Calculated properties

At the BEEF-vdW level, Ba2B6O9(OH)4 (space group P2_1, monoclinic) shows a length of lattice vector a of 6.996 Å, a lattice parameter b of 8.820 Å, a unit-cell parameter c of 8.621 Å and a β of 100.98 °.
At the r²SCAN0 level, Na2In2GeS6 (space group Cc) shows a calculated band gap of 4.5 eV. As measured, it has a band gap of 3.17 eV (powder, 298 K, UV-vis diffuse reflectance).
According to DFT-PBE, BaFeSi4O10 (space group P4/ncc, tetragonal) has a formation energy from the elements of -2.6 eV/atom.
According to G₀W₀@r²SCAN, plus r²SCAN's shift by spin-orbit coupling, BaGa4Se7 (space group Pc, monoclinic) (using the r2SCAN-rVV10 relaxed structure) has a calculated band gap of 3.0 eV. Measurements on it find a band gap of 2.64 eV.
According to r²SCAN+rVV10, erlichmanite (OsS2) has a calculated band gap of 0.1 eV. In the lab, it shows an optical gap of 2.0 eV (300 K, direct).
According to DFT-r2SCAN, InPS4 (space group I-4) has an atomic volume of 25 Å³/atom. Experiment gives it a volume of 23.87 Å³/atom (diffraction).
At the HSE06+D3 level, ferroelectric NaNO2 shows a bulk modulus of 31 GPa. Experiment gives NaNO2 (Imm2) a bulk modulus of 21.9 GPa (single crystal, diamond-anvil single-crystal XRD).
According to DFT-r2SCAN, α-WSi2 has a shear modulus (isotropic average) of 209 GPa, a tensile modulus (isotropic) of 483 GPa, a single-crystal elastic constant C11 of 453 GPa, a single-crystal elastic constant C13 of 99.3 GPa, a single-crystal elastic constant C33 of 587 GPa and a single-crystal elastic constant C44 of 221 GPa. Experiment gives WSi2 (I4/mmm) a shear modulus of 204 GPa, a Young's modulus of 468 GPa, a C11 of 442.8 GPa, a C13 of 81 GPa, a C33 of 552.3 GPa and a C44 of 211.6 GPa.
At the DFT-r2SCAN level, Ba3Ho2P4S16 (space group Pbcn, orthorhombic) shows a length of lattice vector a of 19.264 Å, a lattice parameter b of 10.334 Å and a unit-cell parameter c of 12.682 Å. Experimentally, Ba3Ho2P4S16 (Pbcn) has a = 19.088, b = 10.248, c = 12.565 Å (293 K, diffraction, on the paper's own axes).
At the RPBE level, spinel ZnCr2S4 (space group Fd-3m) shows a bulk modulus of 78 GPa. In the lab, it shows a bulk modulus of 96 GPa (300 K, synchrotron powder XRD in a diamond anvil cell with helium).
At the B3LYP level, layered LiCoO2 (space group R-3m, rhombohedral) shows a shear modulus (isotropic average) of 93.1 GPa, a tensile modulus (isotropic) of 233 GPa, a Poisson's ratio (polycrystalline average) of 0.253, a single-crystal elastic constant C11 of 399 GPa, a single-crystal elastic constant C12 of 101 GPa and a single-crystal elastic constant C13 of 57.4 GPa. In the lab, LiCoO2 (R-3m) shows a shear modulus of 80 GPa (pulse-echo ultrasound), a Young's modulus of 198 GPa (pulse-echo ultrasound) and a Poisson's ratio of 0.24 (pulse-echo ultrasound).
At the r²SCAN, harmonic level, zinc-blende BP shows a maximum phonon frequency at Γ with the non-analytical term correction of 822 cm^-1 and a TO phonon frequency at Γ of 818 cm^-1. In the lab, BP (F-43m) shows a zone-centre LO phonon of 25 THz and a zone-centre TO phonon of 800 cm⁻¹ (zincblende, Raman).
According to rVV10, GdAlO3 perovskite (space group Pnma) has a shear modulus (isotropic average) of 108 GPa, a tensile modulus (isotropic) of 272 GPa, a Poisson's ratio (polycrystalline average) of 0.255, a single-crystal elastic constant C11 of 275 GPa, a single-crystal elastic constant C12 of 119 GPa and a single-crystal elastic constant C13 of 111 GPa. When GdAlO3 (Pnma) is measured, the shear modulus is 120 GPa (perovskite, isotropic aggregate value).
According to DFT (LDA), La2O2(SO4) (space group C2/c, monoclinic) has an atomic volume of 13 Å³/atom.
At the HSE06+D3 level, YbCd6 (space group I23, cubic) shows a length of lattice vector a of 15.394 Å. As measured, it has a = 15.638 Å (diffraction).
At the BEEF-vdW level, Li2SiO3 (space group Cmc21) shows a formation energy from the elements of -2.6 eV/atom. In experiments on it, the formation enthalpy is -1648.1 kJ/mol (298 K).
At the BLYP level, rhombohedral Sb2Te3 (space group R-3m) (remark: it relaxed far from the starting structure) shows an atomic volume of 57 Å³/atom. In experiments on it, the volume is 31.97 Å³/atom (302 K, diffraction).
At the CAM-B3LYP level, tetragonal PbTiO3 (space group P4mm, tetragonal) (with r2SCAN cell and atomic positions) shows a calculated band gap of 6.0 eV.
At the B3LYP level, CsCl-type NH4Cl (space group P-43m, cubic) shows a calculated minimum vertical gap between the valence and conduction bands of 6.46 eV.
According to r²SCAN+D3, Sc5Sn3 (space group P6_3/mcm, hexagonal) has a net spin moment of 0.0 μB per atom.
According to r²SCAN+rVV10, orthorhombic LuFeO3 has a local spin moment on Fe of 3.79 μ_B. Measurements on LuFeO3 (P63cm) find an ordered moment of 2.84 μB (for Fe, 6 K, neutron diffraction).
According to r²SCAN+D4, GdScO3 (space group Pnma) has a formation energy from the elements of -3.9 eV/atom.
At the DFT-HSE06 level, KEuSiS4 (space group P2_1, monoclinic) (with r2SCAN cell and atomic positions) shows a calculated band gap of 1.0 eV. Experimentally, it has a band gap of 1.72 eV.
At the DFT (LDA) level, LiClO4 (space group Pnma, orthorhombic) shows a length of lattice vector a of 8.483 Å, a lattice parameter b of 6.544 Å and a unit-cell parameter c of 4.715 Å. In the lab, LiClO4 (Pnma) shows a = 8.657, b = 6.913, c = 4.832 Å (diffraction, on the paper's own axes).
At the PBE0 level, CuF (space group F-43m) shows a length of lattice vector a of 4.864 Å.
According to DFT (LDA), KOs2O6 (space group Fd-3m) has a local spin moment on Os of 0.00 μ_B.
According to PBE+D3, MnTiO3-I (remark: D3 may have made this false) has a length of lattice vector a of 5.141 Å and a unit-cell parameter c of 14.307 Å. When it is measured, a = 5.139, c = 14.283 Å (diffraction).
According to HSE06+D3, zircon-type LuVO4 (remark: the highest polar mode's) has a TO phonon frequency at Γ of 849 cm^-1.
At the optB88-vdW level, vacancy-ordered double perovskite Rb2SnBr6 (space group Fm-3m, cubic) shows a formation energy from the elements of -1.3 eV/atom.
At the r²SCAN+rVV10 level, rock-salt PbTe (space group Fm-3m) shows a shear modulus (isotropic average) of 27.5 GPa, a tensile modulus (isotropic) of 68.5 GPa, a Poisson's ratio (polycrystalline average) of 0.245, a single-crystal elastic constant C11 of 125 GPa, a single-crystal elastic constant C12 of 4.7 GPa and a single-crystal elastic constant C13 of 4.7 GPa. When PbTe (Fm-3m) is measured, the shear modulus is 21.1 GPa (300 K, from measured sound speeds, ultrasonic pulse-echo), the Young's modulus is 58 GPa, the Poisson's ratio is 0.28 (300 K, ultrasonic pulse-echo), the C11 is 107.95 GPa (altaite, 298 K) and the C12 is 7.7 GPa (altaite, 298 K).
According to r²SCAN0, La4FeSb2Se10 (space group Pbcm, orthorhombic) has a calculated minimum vertical gap between the valence and conduction bands of 2.75 eV.
At the PBE+D3 level, C (space group Fd-3m) (remark: of the electrons alone, at long wavelengths) shows a refraction index of 2.41 and a birefringence Δn of 0.000. As measured, it has a refractive index of 2.42 (diamond, average index). As measured, C (graphite, P63/mmc) has a size of the birefringence of 0.5 (single crystal).